Calculated properties

Crystal  Symmetry  Functional  Remark  Result  expt.
CuTiGe  Pnma, No. 62  r2SCAN  -  density 7.09 g/cc; decomposition energy (negative if stable) 22 meV atom⁻¹; cohesive energy of the solid 4.61 eV/atom; electronic DOS g(E$_{F}$) 0.59 per eV per atom  -
HfPtAl  P-62c  r2SCAN  -  atomic volume 17 Å3/atom  -
Sr2(O2)F2  C2/m  r2SCAN  -  optical dielectric constant calculated with r2SCAN 2.53  -
hexagonal lanthanum(III) oxide  -  the RPA on formation and cohesion (on r2SCAN's orbitals)  -  E$_{f}$ (RPA) -3.60 eV/atom  formation enthalpy -1793.7 kJ/mol (A-type hexagonal)
MnFeSn4  I422  r2SCAN  -  maximum local magnetic moment 3.41 μ_B; magnetisation μ$_{0M}$ 0.00 T; abs(P(E$_{F}$)) 0.00 %; energy advantage of parallel spin alignment over the best alternative arrangement -54 meV per magnetic atom  -
V$_{2}$MnO$_{5}$  Cmcm, No. 63  HSE06  -  calculated minimum direct band gap 2.36 eV; density 4.33 g/cc; decomposition energy (negative if stable) 18 meV atom⁻¹  -
Mn$_{4}$LaSi$_{2}$  Cmmm, No. 65  r2SCAN  -  mean linear thermal expansion coefficient at 300 K within the full quasi-harmonic approximation (r2SCAN) 9.6 ppm/K; r²SCAN fraction of the positive part of CTE(300 K) compensated by modes with γ$_{i}$ < 0 0.00 %  -
GaInAg$_{2}$Te$_{4}$  I$\bar{4}$, No. 82  HSE06  -  calculated minimum direct band gap 1.08 eV  AgGa0.5In0.5Te2 (alloy, I-42d): band gap 1.12 eV (film, 295 K, optical absorption edge)
Ga$_{3}$CuAs$_{2}$Te$_{2}$  P$\bar{4}$m2, No. 115  HSE06+D3  -  magnetic moment per atom 0.0 μB/atom  -
Ca$_{3}$BO$_{3}$P  P6$_{3}$/mmc, No. 194  r2SCAN  -  bulk modulus 72 GPa  -
AlFeNaH$_{6}$  F$\bar{4}$3m, No. 216  r2SCAN  the crystal is unstable  H$_{2}$ removal energy averaged over the entire H$_{2}$ content 0.07 eV per molecule  -
Sn$_{2}$Te$_{3}$  P$\bar{3}$1m, No. 162  r2SCAN+rVV10  -  E$_{f}$ -0.1 eV/atom  -
Pd$_{2}$AcB  P6$_{2}$22, No. 180  r2SCAN  -  density 9.92 g/cc; decomposition energy (negative if stable) 157 meV atom⁻¹; cohesive energy of the solid 5.07 eV/atom; electronic DOS g(E$_{F}$) 0.29 per eV per atom  -
TlPdF6  P21/c  HSE06  -  HSE06-calculated average altermagnetic (AM) splitting of opposite-spin bands 0.005 eV  -
CdMoTi$_{2}$  P4/mmm, No. 123  the RPA on a reaction (on r2SCAN's orbitals)  -  RPA energy released on H$_{2}$ uptake 1.20 eV per molecule  -
WTi$_{3}$C$_{4}$  R$\bar{3}$m, No. 166  r2SCAN  -  magnetic moment per atom 0.0 μB/atom  -